Task: estimate the WC result for BaPbHf2O6 (P4/mmm).
Answer: volume 14.1 Å³/atom

Measurements on InP (F-43m) find a volume of 25.27 Å³/atom (diffraction).
Q: What does GGA-PBE give for wurtzite InP (P63mc)?
A: The volume is 26.4 Å³/atom.

Experiment gives NbN (Fm-3m) a volume of 10.47 Å³/atom (diffraction).
Task: estimate the GGA-PBE result for hexagonal niobium nitride (NbN) (#189).
Answer: volume 11.5 Å³/atom

Task: estimate the GGA-PBE result for rhombohedral NdV16Ga12 intermetallic (#160).
Answer: volume 14.9 Å³/atom

Task: estimate the GGA-PBEsol result for rhombohedral ordered Zr0.75Hf0.25O2 (#166).
Answer: volume 10.8 Å³/atom

Task: estimate the PBE+D3(BJ) result for trigonal MoS2Se2Sn (#156) (+1.6% biaxial strain in the (0001) plane).
Answer: volume 21.1 Å³/atom

Q: What does Tersoff (force field) give for monoclinic ordered Ge0.4Si0.6 (#12) (+2% biaxial strain in the (001) plane)?
A: The volume is 21.6 Å³/atom.

Task: estimate the SevenNet-0+D3(BJ) (machine-learned potential) result for monoclinic ordered Hf0.5Zr0.5Cl4 (#3).
Answer: volume 26.7 Å³/atom